Calculations on Ag3As2 (space group R-3m) with r2SCAN+rVV10 yield an atomic volume of 22.4 Å³ per atom.

Calculations on cubic PrH3 with r²SCAN yield an atomic volume of 10.3 Å³ per atom.

Calculations on GaZr2MoN5 (space group P-1) with r²SCAN yield an atomic volume of 12.1 Å³ per atom.

Calculations on K2Na3B3 (space group P-4m2) with r²SCAN yield an atomic volume of 31.9 Å³ per atom.

Calculations on YRhCdSi (space group Pnma) (without spin polarization) with r²SCAN yield an atomic volume of 18.8 Å³ per atom.

Calculations on FeScTaO5 (space group Cc) with r2SCAN+U yield an atomic volume of 11.9 Å³ per atom.

With r²SCAN, we obtain for MnBe3 (space group P4/mmm) an atomic volume of 8.7 Å³ per atom.

Calculations on CaB2C2 (space group I4/mcm) with r2SCAN+rVV10 yield an atomic volume of 10.5 Å³ per atom.

Calculations on VPO5 (space group P63/m) with r²SCAN yield an atomic volume of 13.2 Å³ per atom. Experimentally, VPO5 (Pnma) has a volume of 11.87 Å³/atom (diffraction).

Calculations on Ba2MoTcO6 (space group I4/mmm) with r²SCAN yield an atomic volume of 13.2 Å³ per atom.

Calculations on PrCuO3 (space group Pnma) with r2SCAN+U yield an atomic volume of 12.5 Å³ per atom.

Calculations on SnTeO4 (space group C2) with r2SCAN+rVV10 yield an atomic volume of 13.2 Å³ per atom.

With HSEsol, we obtain for Na4Li2Cu4SiTe7 (space group C2221) an atomic volume of 23.6 Å³ per atom.

Calculations on Ga3WN5 (space group P21) with r²SCAN yield an atomic volume of 12.9 Å³ per atom.

With r²SCAN, we obtain for Cu2VO5 (space group Pnma) an atomic volume of 11.8 Å³ per atom.

Calculations on ZnSiO3 (space group R-3) with r²SCAN yield an atomic volume of 15.5 Å³ per atom. Experiment gives ZnSiO3 (C2/c) a volume of 11.05 Å³/atom (diffraction).

With r2SCAN+rVV10, we obtain for Ga2GeTe4 (space group P212121) an atomic volume of 30.1 Å³ per atom.

Calculations on CaAg2WS4 (space group Imma) with r²SCAN yield an atomic volume of 22.3 Å³ per atom.

Calculations on CaTcO3 (space group Pnma) with r²SCAN yield an atomic volume of 11.6 Å³ per atom. When it is measured, the volume is 11.53 Å³/atom (4 K, diffraction).

Calculations on MoBeB (space group P63/mmc) with r²SCAN yield an atomic volume of 9.3 Å³ per atom.

Calculations on NaSc3Ti5V6N15 (space group C2) with r²SCAN yield an atomic volume of 9.7 Å³ per atom.

With r2SCAN+rVV10, we obtain for CuSnP (space group P-3m1) an atomic volume of 18.6 Å³ per atom.

With r²SCAN, we obtain for RaAt2 (space group Fm-3m) an atomic volume of 55.3 Å³ per atom.

With r²SCAN, we obtain for Mg2TaO4 (space group Pmma) an atomic volume of 11.3 Å³ per atom.